Task: estimate the r2SCAN meta-GGA result for Cu3AsSe3S [R3m, #160] (at p = 4 GPa).
Answer: a 7.662 angstrom, length of lattice vector c 9.245 angstrom, ρ 5.665 g/cc, mean nearest-neighbour (NN) spacing 2.278 angstrom, min. Cu–1NN distance 2.217 angstrom and maximum distance from Cu to its first-shell neighbors 2.352 angstrom

Q: What does MACE-MPA-0 (machine-learned potential) give for Sc2N [I41/amd, #141]?
A: The Voigt–Reuss–Hill shear modulus is 78.58 GPa, the Hill Young's modulus EH is 191.5 GPa, the elastic stiffness coefficient c11 is 207.5 GPa, the elastic stiffness coefficient c12 is 64.46 GPa, the elastic stiffness coefficient c13 is 74.69 GPa and the elastic stiffness coefficient c33 is 177.9 GPa.

Task: estimate the r2SCAN meta-GGA result for ordered BeSn0.5Ge0.5SbAs [C2, #5].
Answer: E_form -0.1 eV/atom

Task: estimate the PET-OMAD-S (machine-learned potential) result for ordered Mg0.5Hg0.5Se0.5Te0.5 [R3m, #160] (remark: without LO-TO splitting).
Answer: highest-frequency Γ mode without LO–TO splitting 243 cm-1

Task: estimate the DFT (PBEsol) result for ordered Mg0.2Zn0.8S0.2Se0.8 [R3m, #160].
Answer: elastic stiffness coefficient c13 38.49 GPa, elastic stiffness coefficient c33 114.8 GPa, elastic stiffness coefficient c44 19.71 GPa, Poisson's ratio (Voigt–Reuss–Hill average) 0.325, longitudinal wave velocity of the polycrystalline aggregate 4.520 km/s and polycrystalline shear wave velocity 2.304 km/s

Task: estimate the DFT (PBEsol) result for chalcopyrite CdSnSb2 (remark: without LO-TO splitting).
Answer: highest-frequency Γ mode without LO–TO splitting 177 cm-1

When BaPt (P63/mmc) is measured, a = 5.057, c = 5.42 Å (293 K, diffraction).
Task: estimate the r2SCAN meta-GGA result for BaPt [P63/mmc, #194].
Answer: a 5.089 angstrom, length of lattice vector c 5.442 angstrom, ρ 9.043 g/cc and mean nearest-neighbour (NN) spacing 2.980 angstrom

Q: What does r²SCAN+D3(BJ) give for Na3HF2 [Immm] (remark: doubtful: it includes the strain energy of another functional's geometry)?
A: The E_form is -2.1 eV/atom.

Q: What does r²SCAN+rVV10 give for Ag2PbGeCl6 [R3, #146]?
A: The cell volume per atom is 26 A^3/atom.

Task: estimate the r2SCAN meta-GGA result for Al2BPAs2 [P3m1, #156] (biaxially strained by +1% in the (0001) plane, cell otherwise fixed).
Answer: calculated electronic band gap 0.6 eV

Q: What does HSE06 hybrid DFT give for NaScO2 [I-42d] (remark: without LO-TO splitting)?
A: The highest-frequency Γ mode without LO–TO splitting is 694 cm-1.

Q: What does PET-MAD-S 1.6 (machine-learned potential) give for CsRhTe2 [R-3m, #166]?
A: The cell volume per atom is 31 A^3/atom.

Task: estimate the DFT (PBEsol) result for HfGa2 [P6/mmm, #191].
Answer: density of states N(E) averaged over approximately EF ± 0.2 eV 0.172 states/eV per atom and average electron speed at the Fermi level 5.046 10⁵ m/s

Q: What does DFT (PBEsol) give for ordered BaSrTiTe3.5Se0.5 [P1, #1] (at p = 2 GPa)?
A: The calculated minimum direct energy gap is 0.790 eV.

Task: estimate the r2SCAN meta-GGA result for Ca2LaNbO6 [C2/m].
Answer: E_form -3.3 eV/atom

Task: estimate the HSE06 hybrid DFT result for Mo2BC [Amm2, #38] (remark: without LO-TO splitting).
Answer: highest-frequency Γ mode without LO–TO splitting 609 cm-1

Task: estimate the r2SCAN meta-GGA result for IrPdHf2 [Fm-3m].
Answer: ρ 15.37 g/cc, mean nearest-neighbour (NN) spacing 2.844 angstrom, a 6.567 angstrom and average Hf-site bond length (8 nearest neighbors) 2.844 angstrom

Task: estimate the AM05 result for stannite CuZn2InS4.
Answer: cell volume per atom 20 A^3/atom

Task: estimate the r2SCAN meta-GGA result for Zr2AlC [R-3m, #166] (using the Zr2GaC cell parameters).
Answer: bulk resistivity × MFP, basal plane 13.54 10⁻¹⁶ Ω m² and ρλ along the c-axis 47.70 10⁻¹⁶ Ω m²

Q: What does HSE06 hybrid DFT give for MgBe2ZnS4 [P-42m] (-1% biaxial strain in the (001) plane)?
A: The strain perpendicular to the (001) plane is 0.943 %.

Task: estimate the DFT (PBEsol) result for MgInNO [Pmc21, #26].
Answer: lowest zone-center optical phonon frequency (negative if imaginary) 77.85 cm-1

Q: What does r2SCAN meta-GGA give for Mg3RhGa2 [Immm] (-2% uniaxial strain along [100])?
A: The lowest zone-center optical phonon frequency (negative if imaginary) is 77.03 cm-1.

Q: What does HSE06 hybrid DFT give for ordered CdS0.8Se0.2 [R3m, #160]?
A: The calculated minimum direct energy gap is 1.688 eV.

Q: What does r2SCAN meta-GGA give for BaMg5P4 [P-3m1, #164]?
A: The average electron effective mass is 0.45 mₑ.

Task: estimate the HSE06 hybrid DFT result for KLi2P [R-3m, #166].
Answer: average electron effective mass 0.27 mₑ

In experiments on unstrained TiRh3 (Pm-3m), the volume is 13.96 Å³/atom (diffraction).
Q: What does rMS-RPBEl give for L12 TiRh3 (ε_[001] = -3%, uniaxial)?
A: The cell volume per atom is 14 A^3/atom.

Task: estimate the DFT (PBEsol) result for ordered HfGeSe0.75S0.25 [I4mm, #107].
Answer: polycrystalline shear wave velocity 2.899 km/s and Debye characteristic temperature from elastic data 365.0 K

Q: What does MACE-MPA-0 (machine-learned potential) give for ordered Mg0.75Zn0.25O [Pm, #6]?
A: The cell volume per atom is 12 A^3/atom.

Task: estimate the DFT (PBEsol) result for NbNi4Ga [C2/m, #12].
Answer: E_form -0.3 eV/atom

Task: estimate the HSE06 hybrid DFT result for Cs2MgPbSe4 [I-42m, #121] (using the Cs2MgPbTe4 cell parameters) (remark: without LO-TO splitting).
Answer: highest-frequency Γ mode without LO–TO splitting 232 cm-1

Q: What does DFT (PBEsol) give for ZrAgAl [P-6m2, #187]?
A: The density of states N(E) averaged over approximately EF ± 0.2 eV is 0.711 states/eV per atom, the average electron speed at the Fermi level is 3.527 10⁵ m/s, the Voigt–Reuss–Hill shear modulus is 61.10 GPa, the Hill Young's modulus EH is 156.4 GPa, the elastic stiffness coefficient c11 is 219.1 GPa and the elastic stiffness coefficient c12 is 79.42 GPa.

Task: estimate the PET-OMAD-S (machine-learned potential) result for ordered Ba0.5Ca0.5ZnPb [P-3m1, #164].
Answer: elastic stiffness coefficient c44 25.54 GPa, Poisson's ratio (Voigt–Reuss–Hill average) 0.230, longitudinal wave velocity of the polycrystalline aggregate 2.977 km/s, polycrystalline shear wave velocity 1.763 km/s and Debye characteristic temperature from elastic data 192.3 K